[r2SCAN] intermetallic La2CoIr [Amm2]: states at the Fermi level per eV per atom of its element (La 5d) = 0.58, states at the Fermi level per eV per atom of its element (La 4f) = 0.066, states at the Fermi level per eV per atom of its element (Co 3d) = 0.61, states at the Fermi level per eV per atom of its element (Ir 5d) = 0.25
[r2SCAN] intermetallic LaNiAl11 [C2/m]: states at the Fermi level = 0.43 per eV per atom
[GW (G0W0@r2SCAN)] cation-ordered wurtzite Zn3WN4: calculated band gap = 3.77 eV; vs experiment: band gap 4.0 eV (powder, diffuse reflectance)
[r2SCAN+rVV10] C8H7KS2 [P21/c]: electron mass (at 15° from [101]) = 2.8 m_e, electron mass (at 21° from [10−1]) = 7.6 m_e, electron mass (along b) = 14 m_e
[r2SCAN] nickel titanium sulfide (NiTiS2) [Pnma]: volume = 15.3 Å³/atom
[r2SCAN] Pd2TeO6 [P42/mnm]: shear modulus = 67.6 GPa, Young's modulus = 182 GPa, Poisson ratio = 0.35, density = 7.02 g/cm³, hydrostatic bulk modulus = 195 GPa, universal anisotropy index = 1.6
[r2SCAN] intermetallic Ti2CoNi [P4/mmm]: net moment = 0.00 μB/atom
[r2SCAN] intermetallic Sc2Pt5Al [Pbam]: quadrupole coupling size (Al) = 5.28 MHz, highest NQR line (Al) = 1.42 MHz